Calculated properties

PET-OMat-S+D3(BJ) (machine-learned potential) gives 4H-ZnS (No. 186) (biaxially strained by +0.8% in the (0001) plane) a lowest Γ-point phonon frequency excluding acoustic modes (imaginary reported as negative) of 56.70 1/cm. GGA-PBEsol predicts that MgZn7O8 (Pm) (-0.5% uniaxial strain along [001]) has a m$_h$* (harmonic average over directions) of 0.513 mₑ. GGA-PBE gives rock-salt LiCl (Fm-3m) (+1% biaxial strain in the (001) plane) a V/N of 17 Å^3/atom. Experiment gives unstrained LiCl (Fm-3m) a volume of 17.00 Å³/atom (diffraction). PET-MAD-S 1.6 (machine-learned potential) predicts that a 2D form of MoSSe (biaxially strained in plane by +3%) has an energy relative to the unstrained structure of 22.89 meV/atom and an average in-plane stress (tensile positive) of 3.771 N/m. r²SCAN predicts that PbZnSSe (P63mc) has a m$_h$* (harmonic average over directions) of 0.525 mₑ. GFN1-xTB (tight binding) gives Ag$_6$ZnCl$_8$ (No. 225) (remark: doubtful) a m$_h$* (harmonic average over directions) of 0.994 mₑ. LAK predicts that VHf$_3$C$_2$N$_2$ (No. 160) (remark: doubtful: it includes the strain energy of another functional's geometry) has a formation energy per atom of -1.3 eV atom⁻¹. HSE06@PBE gives cubic La$_2$O$_3$ (No. 206) a calculated VBM–CBM gap of 5.1 eV. In experiments on La2O3 (C-form, Ia-3), the optical gap is 5.6 eV (film, onset of strong absorption, UV absorption edge). AM05 predicts that CuAl (No. 187) (+1% uniaxial deformation along [1$\bar{1}$00]) has a DOS within ~0.2 eV of E$_F$ of 0.242 states/eV per atom, a Fermi-surface average of v$_F$ of 8.282 10⁵ m/s, an energy relative to the unstrained structure of 0.271 meV/atom and a tension-positive uniaxial stress of 0.978 GPa. SCAN gives Cd4Se3Te (Cm) (+3.38% shear strain between [010] and [100]) an electron effective mass m* of 0.08 mₑ. HSE06@PBE predicts that SnGeO2 (P4/nmm) (+1.5% biaxial strain in the (001) plane, other dimensions held) has a calculated VBM–CBM gap of 2.0 eV. r²SCAN predicts that NiVNb2O8 (Cm) has a largest atomic spin magnetic moment of 1.660 μ_B. GGA-PBE predicts that Mg$_8$S$_7$Se (No. 156) (-1% uniaxial deformation along [0001]) has a calculated VBM–CBM gap of 2.7 eV. r²SCAN+rVV10 predicts that Pb$_2$Pd (No. 140) has a V/N of 23 Å^3/atom. In experiments on Pb2Pd (I4/mcm), the volume is 22.95 Å³/atom (diffraction). GGA-PBEsol predicts that HgCd$_5$Se$_6$ (No. 164) has a V/N of 23 Å^3/atom. SevenNet-0+D3(BJ) (machine-learned potential) predicts that Th$_2$N$_2$Se (No. 139) has a B$_0$ of 89 GPa.